* NH4P (P21/c): r²SCAN+D4 lattice energy (E_latt) 55.5 kJ/mol, E_latt (no dispersion correction) 38.0 kJ/mol
* Na3CrF6 (P21/c): DFT-PBE calculated band gap 2.47 eV
* Tl2HgO (R-3m): HSE06+D3 E_f -0.33 eV per atom
* Te2Cl (C2/m): diffusion Monte Carlo on cohesion (with LDA's fixed nodes, against r²SCAN+rVV10) DMC correction to the cohesive energy -0.22 eV per atom
* BiLiO2 (Iba2): r²SCAN+rVV10 calculated smallest direct gap 2.75 eV
* Gd2Si2Te (R-3m): DFT-r2SCAN maximum local magnetic moment 7.08 μ_B, μ0M 0.00 T, abs(P(EF)) 0.0 %, E(lowest non-FM order) − E(FM) -24 meV per magnetic atom
* double perovskite barium manganese tungstate: PBE+U crystallographic density Dx 7.08 g/cm3
* ScYSe3 (Pnma): DFT-HSE06 calculated smallest direct gap 2.37 eV
* orthorhombic barium dihydride: DFT-r2SCAN crystallographic density Dx 4.17 g/cm3, energy relative to the most stable decomposition products -225 meV/atom, cohesive energy per atom 2.87 eV per atom [experiment: density 4.16 g/cm³ (orthorhombic, 298 K)]
* Fe2PbNaO6 (P312): DFT-r2SCAN crystallographic density Dx 5.19 g/cm3, energy relative to the most stable decomposition products 119 meV/atom, cohesive energy per atom 4.36 eV per atom
* Ge3O4F4 (P21): r²SCAN+rVV10 atomic volume 10.9 A^3/atom
* SnRb2As2 (Ibam): DFT-HSE06 calculated smallest direct gap 1.77 eV
* LuAuSe2 (Pnma): r²SCAN+rVV10 atomic volume 25.0 A^3/atom
* clinopyroxene CrNaGe2O6: DFT-r2SCAN atomic volume 11.4 A^3/atom [experiment: volume 11.41 Å³/atom (295 K, diffraction)]
* FeCrBaAs2 (I-4m2): DFT-PBE magnetic moment 0.00 Bohr magnetons per atom
* HfAgRbTe3 (Cmcm): DFT-PBE magnetic moment 0.00 Bohr magnetons per atom